Calculated properties

FePt6Pd (I4/mmm) | EAM (force field) | V/N: 14.4 Å^3/atom
K3TaSeTe3 (R3m) | GGA-PBEsol (remark: without LO-TO splitting) | top zone-centre optical mode: 278 cm-1
YTi2N3 (I4/mmm), +2% biaxial strain in the (001) plane | PET-OMat-S (machine-learned potential) | strain energy: 11.88 meV/atom | ⟨σ∥⟩ (tension positive): 7.960 GPa
TiBi2FeO6 (R3) | optPBE-vdW | E_f: -1.90 eV per atom
C6H21AlN3P (Cc) | PET-OMAD-S+D3(BJ) (machine-learned potential) | lowest zone-center optical phonon frequency (negative if imaginary): -27.73 cm-1
K3NaAu2As2 (Pm) | HSE06 | calculated band gap Eg: 1.31 eV
ZnTa2O6 (P42/mnm) | TASK | threshold energy for strong absorption (10 per micrometer): 4.569 eV | R(589 nm): 13.78 % | optical constant n at 589 nm: 2.180 | optical extinction coefficient at a wavelength of 589 nm: 0.000 | optical constant n at 193 nm: 2.260 | optical extinction coefficient at a wavelength of 193 nm: 1.540
Nb2CrRh (P4/mmm) | PET-OMat-S (machine-learned potential) (remark: without LO-TO splitting) | top zone-centre optical mode: 263 cm-1
TaVSi (P-62m) | PET-OMat-S (machine-learned potential) | V/N: 14.8 Å^3/atom
Mn7Fe (Fm-3m) | MACE-MPA-0 (machine-learned potential) | bulk elastic modulus: 130 GPa
Hf3Ta4N7 (C2/m) | GGA-PBEsol | V/N: 10.9 Å^3/atom
cinnabar (mercury sulfide), at 1 GPa | rev-vdW-DF2 | CBM effective mass: 0.75 m_0 [experimental value: HgS (sphalerite, F-43m) at ambient pressure: electron mass 0.045 m_e]
In3AlP2Sb2 (P3m1), -0.5% biaxial strain in the (10-10) plane | LAK | strain energy: 0.398 meV/atom | ⟨σ∥⟩ (tension positive): -0.486 GPa
SnCu3O4 (Fmm2) | BEEF-vdW | magnetic moment: 0.11 μB/atom
La4Ti3O12 (R-3), -0.8% biaxial strain in the (0001) plane | r²SCAN | calculated min. direct gap: 3.491 eV [experimental value: unstrained La4Ti3O12 (R-3): band gap 3.95 eV (powder, diffuse reflectance onset)]
ScSnCl5 (Immm) | HSE06 (remark: doubtful: it includes the strain energy of another functional's geometry) | E_f: -1.66 eV per atom
Pd3CoPtNi7 (Pmm2), on the lattice of Fe3CoPtNi7 | HSE06 | density of states within about 0.4 eV of the Fermi energy: 0.350 states/eV per atom | spin polarization near the Fermi level: -38.36 % | largest on-site spin moment: 2.295 Bohr magnetons
LiCuVF6 (P312) | r²SCAN (remark: doubtful) | ρ: 4.147 g/cc | mean nearest-neighbour distance: 1.942 angstrom | unit-cell parameter a: 4.942 angstrom | c-axis lattice parameter: 4.457 angstrom | mean Cu-site bond distance (CN = 6): 2.055 angstrom
Li4NiN2 (Immm) | PET-OMat-S (machine-learned potential) (remark: not the ground state) | V/N: 12.2 Å^3/atom
ZnO2 (Pa-3), +3% uniaxial strain along [110] | r²SCAN | R(589 nm): 11.14 % | optical constant n at 589 nm: 2.002 | optical extinction coefficient at a wavelength of 589 nm: 0.000 | optical constant n at 193 nm: 2.436 | optical extinction coefficient at a wavelength of 193 nm: 0.341
TaW4ZrN6 (P-6m2) | MACE-MPA-0 (machine-learned potential) | E_f: -0.56 eV per atom
TiNi3 (Pmmn) | MS-PBEl (remark: doubtful: the average over energy may be far from the value at the Fermi level itself, and can even change the other way) | density of states within about 0.2 eV of the Fermi energy: 0.479 states/eV per atom
WNi4Al (F-43m), on the lattice of WMn4Al | GGA-PBEsol | mean nearest-neighbour distance: 2.454 angstrom | mean Ni-site bond distance (CN = 6): 2.324 angstrom
2H-tungsten diselenide, +3.38% shear strain between [11-20] and [1-100] | LDA (remark: doubtful) | CBM effective mass: 0.50 m_0